Simulation summary

1. LaBi2O4Br in P4/mmm: PBEsol (remark: doubtful) lattice thermal conductivity κ_L along c at 300 K 1.093 W/mK
2. MgHgSnPbP4 in I-4: HSE06 calculated band-gap energy 0.76 eV
3. orthorhombic IrCoGeSi in Pmn21, on the lattice of IrPdGeSi: HISS+SOC density of states within about 0.2 eV of the Fermi energy 0.393 states/eV per atom
4. monoclinic ordered CuLuS0.5Te1.5 in C2, on the lattice of Cu2In2STe3: PBEsol calculated band-gap energy 0.96 eV
5. tetragonal BeHgS2 in P-4m2, -2.25% uniaxial strain along [001], other dimensions held: LDA strain energy per atom 4.032 meV/atom, uniaxial stress σ (positive in tension) -2.934 GPa
6. rhombohedral K5AuP2 in R-3m: HSE06 atomic volume 30.5 Å^3/atom [lab value: K5AuP2 (P63/mmc): volume = 32.18 Å³/atom (diffraction)]
7. trigonal Mg2Zn4S3Te3 in P3m1: PBEsol (remark: doubtful) lattice thermal conductivity κ_L along c at 300 K 2.585 W/mK
8. Sr3Si5 in P-62m: mBEEF atomic volume 25.6 Å^3/atom